Simulation summary

Measurements on unstrained Ti2N (I41/amd) find a volume of 12.58 Å³/atom (diffraction). We ran DFT (PBEsol) on δ′-dititanium nitride ((100) in-plane biaxial strain of +2%) and found that its mean atomic volume is 12.7 Å³ per atom.